formula, symmetry, system, functional, remark, result, experiment
GeBiTe2, "P2/m, No. 10", P2/m order with 67% unlike pairs, GGA-PBE, -, density of electronic states g(E) within roughly 0.4 eV on either side of the Fermi level 0.542 states/eV per atom; energy relative to the R-3m ordering 27.48 meV/atom, -
A15 Ti3Ir, -, -, GGA-PBEsol, -, atomic volume 15.2 Å³/atom, volume 15.71 Å³/atom (diffraction)
Ta5Cr3Al2C6, P3m1, +3% biaxial strain in the (0001) plane, GGA-PBEsol, -, theoretical bandgap energy 0.00 eV, -
ScAlN2, "P4/mmm, No. 123", -, PET-OMat-S (machine-learned potential), -, atomic volume 10.2 Å³/atom, -
Ge2S3Se, P3m1, on the lattice of Sn2S3Se, PBE+D3(BJ), -, shear modulus (VRH average) 11.78 GPa; aggregate Young's modulus Y (VRH) 27.04 GPa; elastic modulus C11 67.29 GPa; elastic modulus C12 19.06 GPa; elastic modulus C13 3.33 GPa; elastic modulus C33 4.44 GPa, -
Ta2PtCu, "P4/mmm, No. 123", -, GGA-PBE, -, lowest zone-centre optic mode frequency (negative when imaginary) 95.05 cm⁻¹, -
KRbAu2O4, "Amm2, No. 38", -1% biaxial strain in the (001) plane, GGA-PBEsol, doubtful, lattice constant a 6.009 Å; lattice parameter b 4.464 Å; mean nearest-neighbour distance 2.197 Å, -
Ga2AlNAs2, I-4m2, -, PBEsol+D3(BJ), -, atomic volume 18.2 Å³/atom, -